HSEsol run on trigonal Nb3Mn5Co3Al (P3m1) finished: atomic volume = 12 Å³ per atom
TPSS run on 4H-Ge (P63/mmc) finished: atomic volume = 24 Å³ per atom; vs experiment: Ge (Fd-3m): volume = 22.63 Å³/atom (298 K, diffraction)
PET-OMat-S (machine-learned potential) run on monoclinic AuAg2Sn4 (C2/m), -1.5% biaxial strain parallel to (001) finished: atomic volume = 24 Å³ per atom
SevenNet-l3i5 (machine-learned potential) run on triclinic K2Sb2SSe3 (P1), pressure: 2 GPa finished: atomic volume = 30 Å³ per atom